Computed values

r2SCAN gives AlSiTe3 [R-3] a calculated minimum vertical gap between the valence and conduction bands of 1.67 eV. HSE06 predicts that InSb2Se4Br [C2/m] has a calculated minimum vertical gap between the valence and conduction bands of 1.69 eV. As measured, it has a band gap of 1.35 eV (UV-vis diffuse reflectance). HSE06 predicts that monoclinic TiVN3 [Cc] has a calculated minimum vertical gap between the valence and conduction bands of 2.54 eV. HSE06 predicts that 3R-ZrCl2 has a calculated minimum vertical gap between the valence and conduction bands of 2.11 eV. HSE06 gives hexagonal LiSnN [P6_3mc] a calculated minimum vertical gap between the valence and conduction bands of 2.37 eV. HSE06 predicts that tetragonal Tl2ZnGeSe4 [I-42m] has a calculated minimum vertical gap between the valence and conduction bands of 0.92 eV. vdW-DF3-opt2 gives Sn2SeS [Pmc21] a calculated minimum vertical gap between the valence and conduction bands of 0.80 eV. HSE06+D3 gives monoclinic InAlS3 [P2_1] a calculated minimum vertical gap between the valence and conduction bands of 3.20 eV, a ρ of 3.47 g/cm3 and a ΔE vs. competing phases of 62 meV/atom. HSE06 gives orthorhombic LiYZnPo3 [Cmc2_1] a calculated minimum vertical gap between the valence and conduction bands of 1.43 eV. r2SCAN+rVV10 predicts that monoclinic TlIn5S6 [P2_1/m] has a calculated minimum vertical gap between the valence and conduction bands of 1.33 eV. HSE06 gives rhombohedral Tl3SbS3 [R3m] a calculated minimum vertical gap between the valence and conduction bands of 2.10 eV. HSE06 gives ZrCuSiAs-type LaZnAsO [P4/nmm] a calculated minimum vertical gap between the valence and conduction bands of 1.29 eV. Experimentally, it has a band gap of 1.5 eV (tetragonal ZrCuSiAs-type, quoted from earlier work). HSE06 gives rhombohedral K2Ge(OH)6 [R-3] a calculated minimum vertical gap between the valence and conduction bands of 6.27 eV. HSE06 gives cubic perovskite RbMgF3 [Pm-3m] a calculated minimum vertical gap between the valence and conduction bands of 9.86 eV. HSE06 gives hexagonal Ba2CuSbF2 [P6_3/mmc] a calculated minimum vertical gap between the valence and conduction bands of 1.08 eV. HSE06 predicts that tetragonal LaBi2O4Cl [P4/mmm] has a calculated minimum vertical gap between the valence and conduction bands of 2.76 eV. When LaBi2O4Cl (P21/c) is measured, the band gap is 2.79 eV (powder, optical absorption edge).